TiBC [P6_3/mmc]; LDA; mean atomic volume 7.7 Å³ per atom
Mn2AlB2 MAB phase [Cmmm], (001) plane strained biaxially by +1%; BEEF-vdW; mean atomic volume 9.2 Å³ per atom [measured: unstrained Mn2AlB2 (Cmmm): volume = 9.35 Å³/atom (diffraction)]
CdSe [P42/mnm]; GGA-PBEsol; mean atomic volume 29.6 Å³ per atom [measured: CdSe (P63mc): volume = 28.05 Å³/atom (diffraction)]
CsBiIn2Br6 [R3]; HSE; mean atomic volume 43.5 Å³ per atom
Ruddlesden-Popper Ba2ZrO4, under 6 GPa pressure; PET-MAD-S 1.6 (machine-learned potential); mean atomic volume 16.1 Å³ per atom [measured: Ba2ZrO4 (I4/mmm) at ambient pressure: volume = 17.16 Å³/atom (diffraction)]
Ca4H5F3 [P-43m]; LDA; mean atomic volume 12.4 Å³ per atom
6H-SiC, (10-10) plane strained biaxially by +1%; GFN1-xTB (tight binding); mean atomic volume 11.5 Å³ per atom [measured: unstrained SiC (6-layer polytype, P63mc): volume = 10.36 Å³/atom (diffraction)]
Al5P3AsSb [R3m]; GFN1-xTB (tight binding); mean atomic volume 22.1 Å³ per atom